DFT (PBEsol) run on BaSnSTe in Pmm2, orthorhombic finished: volume = 33.2 Å³/atom
PET-OMat-S (machine-learned potential) run on ordered Si₀.₅Ge₀.₅ in P3̄m1, trigonal, biaxial ε_∥ = +1.6%, (112̄0) plane finished: volume = 22.5 Å³/atom
PET-OMAD-S (machine-learned potential) run on HfW₃C₂ in P6₃/mmc, hexagonal, biaxial ε_∥ = -2%, (0001) plane finished: volume = 12.9 Å³/atom
DFT (PBEsol) run on HfNb₂CN₂ in P3m1, trigonal, biaxial ε_∥ = -1%, (112̄0) plane finished: volume = 10.8 Å³/atom
PET-OMAD-S (machine-learned potential) run on LaAgSb2 in P4/nmm, +2.4% biaxial strain in the (100) plane finished: volume = 26.2 Å³/atom
rigid-ion Morse (force field) run on ordered Ge₀.₂₅Si₀.₇₅O₂ in C2/m, monoclinic, biaxial ε_∥ = -0.5%, (001) plane finished: volume = 8.6 Å³/atom
PET-MAD-S 1.6 (machine-learned potential) run on Y₂Ni₂SiTe in R3m, rhombohedral, biaxial ε_∥ = -2%, (0001) plane finished: volume = 19.6 Å³/atom
rVV10 run on Hf3VS8 in P-3m1, +2% biaxial strain in the (0001) plane finished: volume = 22.2 Å³/atom
DFT (PBE) run on Sr2TiNbO6 in P4/mmm finished: volume = 12.9 Å³/atom
DFT-LDA run on quartz-type GaPO₄, at 4 GPa finished: volume = 11.3 Å³/atom; vs experiment: GaPO4 (P3121) at ambient pressure: volume = 12.60 Å³/atom (173 K, diffraction)
MS2 run on K2ScBO4 in F-43m finished: volume = 15.3 Å³/atom
MACE-MPA-0 (machine-learned potential) run on InAl3C3 in P-6m2, +0.75% uniaxial strain along [1-100] finished: volume = 13.7 Å³/atom
PET-MAD-S 1.6 (machine-learned potential) run on TaNbCN in R-3m, R-3m order with 12% unlike pairs finished: volume = 11.1 Å³/atom
DFT (PBE) run on FeNi₃ in I4/mmm, tetragonal finished: volume = 11.1 Å³/atom; vs experiment: FeNi3 (Pm-3m): volume = 11.14 Å³/atom (diffraction)
MACE-MPA-0 (machine-learned potential) run on In₂GaP₂As in I4̄m2, tetragonal finished: volume = 25.6 Å³/atom
PET-OMat-S (machine-learned potential) run on Hf₂ZrMoO₈ in P2, monoclinic finished: volume = 14.1 Å³/atom
PBE+D3(BJ) run on ZrTe₂ in P3̄m1, trigonal finished: volume = 28.4 Å³/atom
vdW-DF-cx run on ZrNi₄Zn in F4̄3m, cubic, biaxial ε_∥ = +1.6%, (110) plane finished: volume = 12.7 Å³/atom
SevenNet-l3i5 (machine-learned potential) run on CsYO₂ in P6₃/mmc, hexagonal finished: volume = 19.0 Å³/atom
DFT (PBE) run on NbWGeSi₃ in Amm2, orthorhombic, biaxial ε_∥ = +1.2%, (100) plane finished: volume = 15.0 Å³/atom
DFT (PBEsol) run on Zn₄ZrP₂As₂ in P4/mmm, tetragonal finished: volume = 19.2 Å³/atom
PET-OMat-S+D3(BJ) (machine-learned potential) run on ordered ZnS₀.₆₂₅Se₀.₃₇₅ in P3m1, trigonal, biaxial ε_∥ = +2%, (0001) plane finished: volume = 21.2 Å³/atom
DFT (PBEsol) run on wurtzite MgSe in P6₃mc, hexagonal, biaxial ε_∥ = +3%, (112̄0) plane finished: volume = 26.9 Å³/atom
DFT-LDA run on GeSiCSn in R3m, rhombohedral, +1% uniaxial strain parallel to [0001] finished: volume = 17.8 Å³/atom
DFT (PBE) run on InAu₂Sn in F4̄3m, cubic finished: volume = 22.3 Å³/atom
PET-OMat-S (machine-learned potential) run on Li2TaNbSe6 in P4/m finished: volume = 23.5 Å³/atom
PBE+D4 run on CaMg₂As₂ in P3̄m1, trigonal finished: volume = 23.4 Å³/atom; vs experiment: volume = 23.26 Å³/atom (diffraction)
r2SCAN meta-GGA run on YB6 in Pm-3m finished: volume = 9.8 Å³/atom
revPBE run on L12 Pd₃Au in Pm3̄m, cubic finished: volume = 16.3 Å³/atom
MACE-MPA-0 (machine-learned potential) run on ordered Al₀.₄Sc₀.₆N in C2/m, monoclinic finished: volume = 10.3 Å³/atom
PET-MAD-S 1.6+D3(BJ) (machine-learned potential) run on ZrCl₄ in P2/c, monoclinic, biaxial ε_∥ = -2.4%, (010) plane finished: volume = 26.6 Å³/atom; vs experiment: unstrained ZrCl4 (P2/c): volume = 27.82 Å³/atom (diffraction)
DFT (PBE) run on SrAsFeCrO6 in R3 finished: volume = 12.7 Å³/atom